1. Pd4SnAs in Pnma: DFT-r2SCAN theoretical energy band gap 0.00 eV
2. (010) Na2Cd3SnO6 surface in Fddd: DFT-r2SCAN γ_surf 0.75 J m-2
3. TiW2O8 in Cm: r2SCAN+U high-frequency dielectric constant ε∞ 4.91, minimum optical vibrational frequency -67 1/cm, maximum phonon frequency ω_max at Γ (with NAC) 1016 1/cm, maximum principal refractive index n_max 2.26, maximum principal-axis Born charge Z* for W 10.59 e
4. Mg4O in R-3m: DFT-r2SCAN modulus of rigidity 33 GPa, Young's modulus 84 GPa
5. CsLiGaF5 in C2/c: r2SCAN+rVV10 magnetic moment 0.00 μB per atom
6. (02-21) barium zirconium oxide surface in Pm-3m: DFT-r2SCAN γ_surf 1.37 J m-2
7. NiGaSi in F-43m, element: Ni: r2SCAN, harmonic r2SCAN rms vibrational amplitude of Ni per Cartesian direction at 298 K 0.077 Å
8. CdGaAsS in I2_12_12_1: r2SCAN+rVV10 modulus of rigidity 28 GPa, Young's modulus 73 GPa
9. Y4GaSe3 in I4/mmm, spin-orbit: if heavy: DFT-r2SCAN r2SCAN square-wire resistivity ρ (w = 8 nm, T = 300 K, any SOC correction included) 61.4 μΩ·cm
10. MgAs2Te4 in R-3m: vdW-DF-cx formation enthalpy -0.23 eV atom⁻¹
11. Ba3BO4F in I4/mcm: DFT-r2SCAN ρ_calc 6.13 g/cm3, energy above the convex hull of competing phases 115 meV per atom, cohesive energy of the solid 5.76 eV atom⁻¹
12. LuTi2B4C in R-3m: DFT-r2SCAN magnetic moment 0.00 μB per atom
13. Cu2Re3O9 in P6/mmm: DFT-r2SCAN formation enthalpy -1.18 eV atom⁻¹
14. (01-12) KNaSn2Cl6 surface in R3: r2SCAN+rVV10 γ_surf 0.16 J m-2
15. SrTa2Si4O14 in Pc: DFT-r2SCAN energy above the convex hull of competing phases 57 meV per atom, cohesive energy of the solid 6.71 eV atom⁻¹
16. moly disulfide in P6_3/mmc: HSE06+D3 average volume per atom 16.6 Å³ per atom; vs experimental value: volume = 17.86 Å³/atom (diffraction)
17. Ge2SbO6 in P4_2/mnm: r2SCAN, from the optical spectrum Drude plasma frequency 2.69 eV
18. CsGe in P-43n: DFT-r2SCAN theoretical energy band gap 1.75 eV
19. LaSn6Ru3IrTe6 in R-3: DFT-r2SCAN formation enthalpy -0.50 eV atom⁻¹
20. Ir2PtInSn2 in Amm2: DFT-r2SCAN incompressibility 163 GPa
21. Sc6IrO12 in R-3: DFT-r2SCAN modulus of rigidity 77 GPa, Young's modulus 201 GPa
22. AlSnF5 in P2_1/c: HSE06, on the structure from r2SCAN, of the electrons alone, at long wavelengths birefringence Δn calculated with HSE06 0.045, refractive index n (HSE06) 1.560
23. CoNiCu2 in P-6m2, double counting: fixed, bands: pbesol, kelvin: 600: PBEsol+DMFT at 600 K with a fixed double counting (remark: sensitive to the assumed scattering) thermoelectric power factor S²σ of the paramagnetic phase at 600 K from DMFT 21.1 μW/(cm K²)
24. Be2SeS in I-42d, temperature: 300: Boltzmann equation in r2SCAN r²SCAN-calculated mean κph at 300 K 55.5 W/m-K, r2SCAN BTE phonon thermal conductivity κph in the direction of poorest heat conduction at 300 K 52.51 W/m-K, ratio of maximum to minimum directional lattice thermal conductivity at 300 K from the Boltzmann transport equation with the r2SCAN functional 1.17, mean relative phonon linewidth at 300 K (BTE, r2SCAN) 0.30 %, coherence fraction κC/(κP + κC) at 300 K from r2SCAN BTE calculations 0.00 %
25. YScH2O2 in I-42d: DFT-r2SCAN ρ_calc 4.23 g/cm3, energy above the convex hull of competing phases 52 meV per atom, cohesive energy of the solid 5.50 eV atom⁻¹
26. LiCrN2 in I-42d: SCAN magnetic moment 0.25 μB per atom
27. (10-17) HfTi3B4C2 surface in R3m: DFT-r2SCAN γ_surf 2.83 J m-2
28. (01-15) Y4BiPdSe3 surface in R3m: r2SCAN+rVV10 γ_surf 0.84 J m-2
29. Al3BS6 in P2_1/c: DFT-r2SCAN formation enthalpy -1.02 eV atom⁻¹
30. (11-21) RbZn2Sb2 surface in P-3m1: DFT-r2SCAN work function φ 3.15 eV
31. Nb2O3F3 in I2_13: DFT-PBEsol average volume per atom 15.5 Å³ per atom
32. Hf2Nb9Tc in Pmm2: phonons alone in r2SCAN, at 300 K electronic mean free path ℓ at T = 300 K calculated with r²SCAN 2.1 nm